Simulation summary

We ran r2SCAN+D3(BJ) on Li2Y2IBr7 [Cm] and found that its E$_{form}$ is -2.15 eV/atom.

We ran r²SCAN on a (0 1 0)-oriented surface of Ru$_{2}$Co$_{2}$NiAl$_{5}$ [Amm2] (4.1 Å slab) and found that its average nearest-neighbor distance is 2.459 Å, its slab thickness d between the centres of the outermost atoms is 2.781 Å and its smallest interatomic separation is 2.391 Å.

When a (1 0 0)-oriented surface of In$_{2}$AlN$_{3}$ [I$\bar{4}$m2] (10.1 Å slab) is calculated with HSE06, the calculated bandgap is 1.63 eV.

We ran r2SCAN+rVV10 on Zr$_{\mathrm{i}}^{×}$ in HfZr$_{3}$Ti$_{4}$N$_{4}$ [Pm] (simulation box of 24 atoms) (remark: doubtful: the average over energy may be far from the value at the Fermi level itself, and can even change the other way) and found that its density of states N(E) averaged over approximately E$_{F}$ ± 0.4 eV is 0.474 states/eV per atom.

We ran HSEsol on a free-standing 2D crystal of PdSnSe$_{4}$ and found that its calculated widest DOS gap near the Fermi level E$_{F}$ is 1.186 eV and its calculated HOMO-LUMO gap is 1.186 eV.

When Zr$_{2}$TiPdNi$_{3}$As$_{4}$ [Pm] is calculated with PBEsol, the calculated HOMO-LUMO gap is 0.000 eV.

We ran PET-OMAD-S (machine-learned potential) on a (1 0 0)-oriented surface of AgSn [I4/m] (10.6 Å slab) and found that its surface energy is 0.66 J/m2.

When CdHg$_{2}$SeO$_{6}$ [P$\bar{1}$] is calculated with r²SCAN, the E$_{form}$ is -0.78 eV/atom.

When Ca$_{2}$PbI$_{6}$ [P$\bar{3}$1m] is calculated with r²SCAN, the CBM effective mass is 0.98 mₑ.

When alpha-Pt$_{2}$Si is calculated with r2SCAN-L, the density of states N(E) averaged over approximately E$_{F}$ ± 0.4 eV is 0.274 states/eV per atom.

When Mg$_{2}$GeSiN$_{4}$ [Pmn2$_{1}$] is calculated with PBEsol, the lowest optical-branch frequency at the BZ center (negative for an imaginary mode) is 158.4 cm^-1.

When a (11$\bar{2}$0)-oriented surface of Ta$_{2}$Nb$_{2}$CN [P3m1] (9.3 Å slab) is calculated with r2SCAN+rVV10, the density of states N(E) averaged over approximately E$_{F}$ ± 0.2 eV is 0.610 states/eV per atom.

We ran PET-OMAD-S (machine-learned potential) on In2Ga6As2Bi5Sb [Fmm2] and found that its volume is 30.3 Å3/atom.

We ran r²SCAN on a free-standing 2D crystal of Sn$_{3}$ZnO$_{4}$ [Amm2] (thickness of 2 layers) (remark: doubtful) and found that its electron affinity is 2.78 eV.

We ran HSE06 on the (010) surface of MgAuAg3 [Cmcm] (10.4 Å film) and found that its calculated bandgap is 0.00 eV.

We ran MS1 on ordered PtTe$_{0.75}$Se$_{1.25}$ [Pm] and found that its density of states N(E) averaged over approximately E$_{F}$ ± 0.4 eV is 0.353 states/eV per atom.

When a (1 1 0)-oriented surface of Y$_{5}$Te [P4/mmm] (5.4 Å slab) is calculated with r2SCAN+D3(BJ), the WF is 3.10 eV.

We ran HSE06 on Ta$_{\mathrm{Hf}}$ in HfGaF$_{5}$ [C2/c] (sublattice concentration 1/4) and found that its calculated HOMO-LUMO gap is 2.677 eV and its total spin moment m$_{s}$ of the cell is 1 μ_B.

We ran HSE06 on a (11$\bar{2}$0)-oriented surface of CaZnSbH [R$\bar{3}$m] (8.6 Å slab) and found that its electron affinity is 2.82 eV.

We ran HSE06 on a (1 1 0)-oriented surface of TiNb$_{2}$Mo$_{3}$ [P4/mmm] (4.5 Å slab) and found that its density of states N(E) averaged over approximately E$_{F}$ ± 0.2 eV is 0.962 states/eV per atom.

We ran MN12-SX on InGaAl4Se6 [Cm] and found that its calculated bandgap is 2.46 eV.

When a (0001)-oriented slab of Au$_{2}$In$_{3}$ (~13 Å thick) is calculated with HSE06, the calculated bandgap is 0.00 eV.

We ran r²SCAN on W$_{\mathrm{Hf}}$ in HfTiMoSi$_{6}$ [P2] (sublattice concentration 1/4) and found that its density of states N(E) averaged over approximately E$_{F}$ ± 0.4 eV is 0.276 states/eV per atom.

When a sheet of InClBr2 [C2] (2 layers) is calculated with r2SCAN+D3(BJ), the cleaving energy is 0.18 J/m2.

When Pb$_{\mathrm{Zr}}$ (site 3 of 3) in ZrNbCN [P3m1] (sublattice concentration 1/12) is calculated with r2SCAN+rVV10, the ΔE$_{sub}$ is 6.77 eV.

We ran HSE06 on BaIrGe [P213] and found that its density of states N(E) averaged over approximately E$_{F}$ ± 0.4 eV is 0.515 states/eV per atom.

When a neutral V-on-Nb antisite (site 1 of 2) in Ta4Nb3VC8 [P2/m] (32-atom cell, from the pure elements) is calculated with HSE06 (remark: doubtful: it includes the strain energy of another functional's geometry), the E$_{form}$ is 0.78 eV.

We ran r²SCAN on a (0 0 1)-oriented surface of PtPS [P2$_{1}$3] (5.8 Å slab) and found that its WF is 5.00 eV.

We ran SevenNet-l3i5 (machine-learned potential) on Se$_{\mathrm{Cl}}$ in ZnN$_{4}$H$_{8}$Cl$_{2}$ [C2/m] (sublattice concentration 1/6) and found that its ΔE$_{sub}$ is 2.24 eV.

When N$_{\mathrm{P}}$ (site 3 of 5) in In$_{6}$Al$_{2}$P$_{5}$As$_{3}$ [P1] (sublattice concentration 1/10) is calculated with LDA (remark: doubtful: it includes the strain energy of another functional's geometry), the ΔE$_{sub}$ is 0.66 eV.

We ran LDA on Co$_{4}$InS$_{8}$ [F$\bar{4}$3m] and found that its density of states N(E) averaged over approximately E$_{F}$ ± 0.4 eV is 0.685 states/eV per atom.

In the lab, InNbO4 (P2/c) shows a volume of 11.96 Å³/atom (diffraction). We ran TM on wolframite-type InNbO$_{4}$ and found that its volume is 12.2 Å3/atom.